Simulation summary

| formula | space group | case | experiment | theory | remark | magnetization M [μB per atom] |
|---|---|---|---|---|---|---|
| SnCuNiCo | P21/m, no. 11 | -1.5% [001] uniaxial strain | - | PBE | - | 0.32 |
| ordered CrP0.5As0.5 | P-6m2, no. 187 | - | - | PBE | - | 1.10 |
| MnCd3As2I2 | P3m1, no. 156 | ferromagnetic (0001) sheets with alternating magnetization | - | PBEsol | - | 0.00 |
| BaNiF4 | Cmc21 | -0.75% uniaxial strain along [100] | - | LAK | - | 0.33 |
| VNbTaHfO8 | Cmm2, no. 35 | - | - | PBE | - | 0.25 |
| Nb2VN3 | Immm | at 1.5 GPa | - | WC | - | 0.14 |
| Fe4ZrSr | F-43m, no. 216 | - | - | revPBE | - | 1.18 |
| Ni3Co4Mn | P-4m2, no. 115 | +2% [001] uniaxial strain | - | PBEsol | - | 1.41 |
| hcp Co | P63/mmc, no. 194 | (0001) plane strained biaxially by -4.5% | unstrained Co (P63/mmc): saturation moment per atom 1.72 μB (single crystal, Magnetization curves down to 2.4 K) | PBE | - | 1.57 |
| Hf2Ru3N5 | I4/mmm | - | - | PBEsol | - | 0.16 |
| VHfSe4 | P-3m1, no. 164 | (0001) plane strained biaxially by -1% | - | PBE+D3(BJ) | - | 0.17 |
| VMn3Ag2O8 | P31c, no. 159 | - | - | PBE+U | - | 0.86 |
| spinel V2CuS4 | - | pressure: 6 GPa | - | LDA | - | 0.00 |
| VWNb2S8 | P3m1, no. 156 | - | - | rSCAN | - | 0.08 |
| BaCdMn2O6 | P-6m2 | - | - | LDA | - | 0.58 |
| Mn3CdSe4 | P3m1, no. 156 | +2.4% (0001) biaxial strain, out-of-plane dimension fixed | - | r²SCAN | - | 1.88 |
| NiFe | Pm-3m, no. 221 | lattice parameters set to FePd values | unstrained Fe0.5Ni0.5 (alloy, Fm-3m): saturation moment per atom 1.69 μB (experimental value quoted from Swartzendruber et al.) | PBEsol | - | 1.87 |
| Hf5NiSb3 | P63/mcm | - | - | PBE | - | 0.00 |
| NaFeF3 | Cmcm | spins alternating (001) planes | - | PBEsol | - | 0.00 |
| MgFe3Cr8O16 | P-4m2 | - | - | PBE+U | - | 0.43 |
| PdCo | R-3m, no. 166 | (10-10) plane strained biaxially by -0.75% | unstrained PdCo (phase not stated): saturation moment per atom 1.16 μB | PBEsol | - | 1.11 |
| BiPtDy | F-43m, no. 216 | - | - | PBE | - | 1.61 |
| V2AgKO6 | C2/c, no. 15 | - | - | PBE+U | - | 0.00 |
| SnCoCu2Se4 | Fmm2, no. 42 | pressure: 3 GPa | - | HSEsol | - | 0.00 |
| NiCo7Fe2 | P3m1, no. 156 | - | - | PBE | - | 1.68 |
| MnCdSe2 | R-3m, no. 166 | - | - | PBEsol | - | 0.00 |
| ReNbS2Se2 | P-6m2, no. 187 | - | - | LDA | - | 0.00 |
| Mn3Se2 | P4mm | - | - | WC | - | 1.53 |
| RhPt2Pd2Au3 | P2/m | -3% biaxial strain in the (001) plane | - | TPSS | doubtful | 0.04 |
| Zn5Ti3 | P4/mmm, no. 123 | - | - | r2SCAN+rVV10 | doubtful | 0.34 |
| CrAsS4 | - | atomically thin sheet, biaxially strained in plane by +0.75% | - | SCAN | not the ground state | 0.50 |
| TaCo2O4 | Imma, no. 74 | - | - | HSE03 | - | 0.71 |